* hexagonal FeGe, +3% biaxial strain parallel to (10-10): DFT-PBEsol (remark: without LO-TO splitting) highest zone-center phonon 326 cm⁻¹; vs experiment: unstrained FeGe (cubic B20, P213): highest zone-centre phonon = 290 cm⁻¹ (single crystal, far-infrared reflectivity)
* HgO (space group R3m): DFT-PBEsol (remark: without LO-TO splitting) highest zone-center phonon 297 cm⁻¹
* CsGeI3 (space group R3m): DFT-r2SCAN (remark: without LO-TO splitting) highest zone-center phonon 143 cm⁻¹
* Hf3Si2 (space group P4/mbm), -0.5% biaxial strain in the (001) plane: PET-OMat-S (machine-learned potential) (remark: without LO-TO splitting) highest zone-center phonon 413 cm⁻¹
* Rb2HgF6 (space group Fm-3m): vdW-DF-cx (remark: without LO-TO splitting) highest zone-center phonon 437 cm⁻¹
* TaMnFeSn (space group F-43m): DFT-HSE06 (remark: without LO-TO splitting) highest zone-center phonon 306 cm⁻¹
* PbSiGe2 (space group C2/m), at the lattice parameters of SnSiGe2: DFT (LDA) (remark: without LO-TO splitting) highest zone-center phonon 396 cm⁻¹
* Nb2V2CN3 (space group P2/m): SevenNet-0 (machine-learned potential) (remark: without LO-TO splitting) highest zone-center phonon 609 cm⁻¹